First-principles data

Nb3Ag2 [I4/mmm] by r2SCAN+rVV10 => cell volume per atom 17.5 A^3/atom
ScIn7Si8O28 [C2] by r2SCANh => cell volume per atom 11.8 A^3/atom
Ba4TiIrO8 [Cmmm] by r2SCAN => cell volume per atom 15.4 A^3/atom
CaNi5B2 [Immm] by r2SCAN => cell volume per atom 11.1 A^3/atom
LiTa3O8 [P2_1/c] by r2SCAN+rVV10 => cell volume per atom 11.3 A^3/atom [experiment: LiTa3O8 (C2/c): volume = 11.41 Å³/atom (diffraction)]
Cu3Au4Al [I4/mmm] by r2SCAN => cell volume per atom 14.8 A^3/atom
vasilite (Pd16S7) by r2SCAN => cell volume per atom 15.8 A^3/atom [experiment: volume = 15.48 Å³/atom (diffraction)]
PbCd6O8 [Fm-3m] by r2SCAN => cell volume per atom 13.9 A^3/atom
ordered BiTe0.5S2.5 [Cmcm] by r2SCAN+rVV10 => cell volume per atom 30.4 A^3/atom
BaZn2O3 [I4/mmm] by r2SCAN+rVV10 => cell volume per atom 13.3 A^3/atom
Zr8Mo4O16(AsO4)(PO4)7 [P1] by HSE06 => cell volume per atom 16.0 A^3/atom
Y2NiSi [P2_1/m] by r2SCAN => cell volume per atom 21.4 A^3/atom
ordered GaTe0.5Se0.5 [R3m] by r2SCAN+rVV10 => cell volume per atom 27.5 A^3/atom
ZrO2 [Pca2_1] by r2SCAN => cell volume per atom 11.4 A^3/atom [experiment: volume = 11.28 Å³/atom (diffraction)]
Ag2InF6 [P4_2/mnm] by HSE06 => cell volume per atom 15.4 A^3/atom
ordered Hf0.5Zr0.5 [P-6m2] by r2SCAN+rVV10 => cell volume per atom 22.7 A^3/atom
NaLuTi2O6 [Pmn21] by r2SCAN => cell volume per atom 10.8 A^3/atom
BiSbSe3 [R3m] by HSE06+D3 => cell volume per atom 26.3 A^3/atom
Y2Ti3O9 [Pnma] by HSE06 => cell volume per atom 11.6 A^3/atom
La2Cu9In3 [Pnnm] by r2SCAN => cell volume per atom 16.9 A^3/atom
Sr7Cu16MnO24 [C2] by r2SCAN+U => cell volume per atom 13.0 A^3/atom
Cs2S3 [Cmc2_1] by HSE06 => cell volume per atom 36.2 A^3/atom [experiment: volume = 34.21 Å³/atom (diffraction)]
Mg2Rh5GeB2 [P4/mbm] by r2SCAN => cell volume per atom 12.7 A^3/atom [experiment: volume = 12.61 Å³/atom (diffraction)]
ZrMoN2 [P-6m2] by r2SCAN => cell volume per atom 11.1 A^3/atom
Hf36NiSi17C18 [Amm2], without spin polarization by r2SCAN => cell volume per atom 15.5 A^3/atom
K3TaTe2Se2 [Pnma] by r2SCAN => cell volume per atom 37.1 A^3/atom
Ca16Zr15MoO48 [P-1] by r2SCAN0 => cell volume per atom 12.7 A^3/atom
La5Te4I [I4/m] by r2SCAN+rVV10 => cell volume per atom 33.7 A^3/atom
wolframite InTaO4 by r2SCAN+rVV10 => cell volume per atom 12.0 A^3/atom [experiment: volume = 11.98 Å³/atom (diffraction)]
hcp Ba [P63/mmc] by r2SCAN => cell volume per atom 66.1 A^3/atom [experiment: Ba (Im-3m): volume = 63.44 Å³/atom (300 K, diffraction)]
ordered MgTe0.5Se0.5 [R3m] by r2SCAN => cell volume per atom 29.8 A^3/atom
Ho2Te5 [Cmcm] by r2SCAN+D4 => cell volume per atom 29.2 A^3/atom